Calculated properties

HSE06 predicts that TeSe2 (space group P41212) has a computed band gap of 1.11 eV. PET-MAD-S 1.6 (machine-learned potential) gives Hg2SnSiAs4 (space group I-4) a volume of 26.3 Å³ per atom. rVV10 gives FeNiPd7 (space group Fmm2) a density of states within about 0.4 eV of the Fermi level of 1.046 states/eV per atom, a spin polarisation near the Fermi level of -35.36 % and a largest spin moment on one atom of 3.199 μB. PET-MAD-S 1.6 (machine-learned potential) predicts that SrCaNBr (space group R3m) has a lowest optical phonon at the zone centre (negative if imaginary) of 92.30 cm⁻¹, a mean lattice thermal conductivity at 300 K of 3.667 W/(m K), a lattice thermal conductivity across the c axis at 300 K of 4.189 W/(m K), a lattice thermal conductivity along the c axis at 300 K of 2.624 W/(m K) and a mean lattice thermal conductivity at 300 K with a single isotope of each element of 3.700 W/(m K). SCAN+rVV10 predicts that LaRuIrP2 (space group I-4m2) has a volume of 17.6 Å³ per atom. r2SCAN predicts that In5N2P2As (space group Imm2) has a lowest optical phonon at the zone centre (negative if imaginary) of 45.37 cm⁻¹. HSE06 gives cubic BP ((110) biaxial strain, ε = -2%) a computed band gap of 1.74 eV. When unstrained BP (adamantine, F-43m) is measured, the band gap is 2.0 eV (300 K). r2SCAN+rVV10 gives Cs2AuCl (space group Cmcm) a volume of 40.2 Å³ per atom. PBEsol gives Ag2GeSiSe4 (space group Fmm2) a formation energy of -0.19 eV per atom. PBEsol predicts that BaSrNb2O6 (space group Fm-3m) (under an applied pressure of 5 GPa) has a lowest optical phonon at the zone centre (negative if imaginary) of 64.28 cm⁻¹. evGW@r2SCAN gives ZnTlAlSe3Te (space group P1) (-1.5% biaxial strain in the (001) plane, other dimensions held) a computed band gap of 1.54 eV. PBEsol gives Bi4Te3O4 (space group Amm2) a formation energy of -0.76 eV per atom. MS-PBEl predicts that Sc2C (space group P-3m1) has a volume of 18.5 Å³ per atom. HSE06 predicts that Ca4P2ClBr (space group P2/m) has a computed band gap of 2.33 eV. mBEEF gives Ga2SbS4 (space group I4/m) a volume of 25.7 Å³ per atom. r2SCAN predicts that δ-AuSn (space group P63/mmc) (+0.5% axial strain in the [0001] direction) has a volume of 23.0 Å³ per atom. Experiment gives unstrained AuSn (P63/mmc) a volume of 22.35 Å³/atom (diffraction). PBEsol gives KNaNb2O6 (space group Pm) a computed smallest direct gap of 2.297 eV. r2SCAN+D3(BJ) gives HgAt2 (space group Cmc21) a lattice constant a of 4.726 Å, a lattice constant b of 7.694 Å, a lattice constant c of 14.03 Å, a density of 8.079 g/cm³, a mean distance to the nearest neighbour of 2.752 Å and a mean distance from At to its nearest neighbour of 2.752 Å. PET-OMat-S (machine-learned potential) predicts that NiPd3Co4 (space group C222) has a formation energy of 0.07 eV per atom. r2SCAN gives YScInN3 (space group Imm2) a computed band gap of 1.61 eV. PET-MAD-S 1.6 (machine-learned potential) gives epsilon-FeSi-type NiSi (-2.4% axial strain in the [001] direction) a lowest optical phonon at the zone centre (negative if imaginary) of 96.42 cm⁻¹. r2SCAN-L predicts that Zr2BiSb (space group R3m) (-2.25% axial strain in the [0001] direction) has a computed band gap of 0.00 eV. HSE06+D3 predicts that BS (space group Fmm2) has a lattice constant a of 3.014 Å, a lattice constant b of 14.16 Å, a lattice constant c of 5.216 Å, a density of 2.557 g/cm³ and a mean distance to the nearest neighbour of 1.826 Å. r2SCAN gives Ga4BiSb3 (space group P-43m) a volume of 29.6 Å³ per atom. MS2 predicts that RbKBr2F2 (space group Cmcm) ((100) biaxial strain, ε = +1.5%) has a computed smallest direct gap of 2.727 eV. PET-OMat-S (machine-learned potential) gives TiPt5P (space group P4/mmm) a bulk modulus of 213 GPa. AM05 gives Mg4HgO5 (space group C2/m) a hole mass (harmonic mean over directions) of 2.333 m_e. HISS predicts that ScCu5 (space group F-43m) has a volume of 13.7 Å³ per atom. PET-MAD-S 1.6 (machine-learned potential) predicts that Sc2HfIr2 (space group P-3m1) has an elastic constant C44 of 60.26 GPa, a Poisson's ratio (Hill average) of 0.340, a longitudinal speed of sound in a polycrystal of 4.166 km/s, a transverse speed of sound in a polycrystal of 2.053 km/s and an elastic Debye temperature of 253.6 K. r2SCAN predicts that SrMgRh2Ge2 (space group P-3m1) (on the lattice of CaMgRh2Ge2) has a density of states within about 0.2 eV of the Fermi level of 0.508 states/eV per atom, a Drude plasma energy (mean over directions) of 4.809 eV, a Drude plasma energy (in the basal plane) of 5.499 eV, a Drude plasma energy (along c) of 2.982 eV, a resistivity times mean free path, ρλ (mean over directions) of 13.07 10⁻¹⁶ Ω m² and a resistivity times mean free path, ρλ (in the basal plane) of 10.56 10⁻¹⁶ Ω m². HSE06 predicts that SrPbCu2O2Se2 (space group P3m1) (in the SrPbCu2O2S2 lattice) has a computed band gap of 0.00 eV. r2SCAN+D3(BJ) gives V2S5 (space group P21/m) (+1% biaxial strain in the (001) plane) (remark: without LO-TO splitting) a highest zone-center phonon frequency of 559 cm⁻¹.